CaAlO(BO3) (Ccc2) was studied in an estimate of Ce³⁺'s light (PBEsol ΔSCF and a learned potential's force constants, scaled to measurement), where its estimated energy of Ce³⁺'s 5d-4f emission equals 3.53 eV.
Ta7Se2S (C2/m) was studied in r²SCAN+rVV10, where its net magnetic moment equals 0.00 μB per atom.
Within the study of a defect (r²SCAN, against HSE06's band edges, with one trapped carrier's self-interaction removed), Si on P's site in K4BeP2 (R-3m) is found to have a defect's formation energy in mid-gap, under the growth that favours it of 0.96 eV.
Within r²SCAN+U, GdGaTiO5 (Pbam) is found to have a bulk modulus of 180 GPa.
Within r²SCAN, a ZrAl2Sn(112) slab (I4/mmm) is found to have a surface energy of 0.88 J/m².
Tl3In3Al2S8 (Cc) was studied in r²SCAN+rVV10, where its shear modulus equals 10 GPa and its Young's modulus equals 28 GPa.
Within r²SCAN, La2PtGe (P21/m) is found to have a shear modulus of 27 GPa and a Young's modulus of 72 GPa.
Within r²SCAN, Zr4InN (P2/m) is found to have a bulk modulus of 122 GPa.
Within r²SCAN, copper(I) nitrate (CuNO3) (R-3c) is found to have a formation energy of -0.29 eV per atom.
Within HSE06 with spin-orbit coupling where it matters, at 300 K, ordered Mg0.5Cd0.5S (Pna21) (carriers: holes) is found to have a density-of-states mass of the holes in HSE06 of 2.06 mₑ.
a Zn2AuAlTe4(102) slab (I-42m) was studied in r²SCAN, where its ionization potential equals 5.30 eV.
a Mg5MnO6(131) slab (C2/m) was studied in r²SCAN+U, where its surface energy equals 1.01 J/m².